Computed values

We ran TM on VTi₃B₄ [No. 8] and found that its mean density of states in a window of roughly ±0.2 eV centred on EF is 0.481 states/eV per atom.
We ran r2SCAN on Nb₄AgCu₃O₁₂ [No. 1] (at 2.5 GPa) (remark: doubtful) and found that its harmonic average of the effective mass of holes over crystal directions is 2.539 m_0.
When Bi₂VZr₃Hf₃ [No. 189] is calculated with HSE06, the mean density of states in a window of roughly ±0.2 eV centred on EF is 0.647 states/eV per atom.
When Ag2HgSnTe4 [Fmm2] is calculated with PBEsol, the mean atomic volume is 33 Å³/atom.
When NiPd₂Si₄ [No. 166] is calculated with PBEsol (remark: without LO-TO splitting), the highest-frequency Γ mode without LO–TO splitting is 357 cm^-1.
We ran WC on FeNi [R-3m] and found that its mean density of states in a window of roughly ±0.2 eV centred on EF is 0.944 states/eV per atom, its average band velocity magnitude at EF is 3.424 10⁵ m/s, its near-EF spin polarization is -41.11 % and its maximum local spin moment is 2.395 μB. Experiment gives FeNi (alloy, Fm-3m) an ordered moment of 2.6 μB (for Fe, neutron diffuse scattering).
We ran r2SCAN on TlKBr₂ [No. 166] and found that its single-crystal elastic constant C13 is 15.32 GPa, its single-crystal elastic constant C33 is 23.84 GPa, its single-crystal elastic constant C44 is 13.38 GPa, its polycrystalline Poisson's ratio ν (Hill average) is 0.313, its vL (polycrystal) is 2.475 km/s and its vt (polycrystal) is 1.291 km/s.
We ran HSE06 on Ru2Si3 [P-4c2] (on the lattice of Pt2Si3) and found that its computed lowest direct bandgap is 0.511 eV. As measured, unstrained Ru2Si3 (high-temperature, P-4c2) has a band gap of 0.44 eV (thermal gap).
When SiF4 [C2/c] (-1% biaxial strain in the (001) plane) is calculated with HSE06+D3, the electron effective mass m* is 0.64 m_0.
When HgP₂ [No. 194] (+2% biaxial strain in the (0001) plane) is calculated with r2SCAN+D3(BJ), the energy difference ΔE with respect to the unstrained lattice is 7.327 meV atom⁻¹ and the average in-plane normal stress (+ tensile, − compressive) is 2.559 GPa.
We ran SevenNet-0 (machine-learned potential) on Mn₂TmGe₂ [No. 139] (+1.5% biaxial strain in the (110) plane) and found that its energy difference ΔE with respect to the unstrained lattice is 4.564 meV atom⁻¹ and its average in-plane normal stress (+ tensile, − compressive) is 2.882 GPa.
When C4Br4S3 [P-1] (+1.5% biaxial strain in the (010) plane) is calculated with HSE06+D3, the longest Br–neighbour distance in the first coordination sphere is 2.206 Å.
We ran rMS-RPBEl on UPSe [P4/nmm] and found that its magnetization M is 0.7 μB/atom. In experiments on UPSe (I4/mmm), the saturation moment per atom is 0.3433 μB (5 K, spontaneous moment from easy-axis magnetisation).
When La4Ag2InGa [R-3m] is calculated with PET-OMat-S (machine-learned potential), the mean atomic volume is 29 Å³/atom.
When MoCo2IrSi5 [Cm] is calculated with MACE-MPA-0 (machine-learned potential), the softest optical mode frequency at q = 0 (negative if unstable) is 90.70 cm^-1.
When Ta2FeIr2CoAl2 [P-4m2] is calculated with PBEsol, the mean atomic volume is 14 Å³/atom.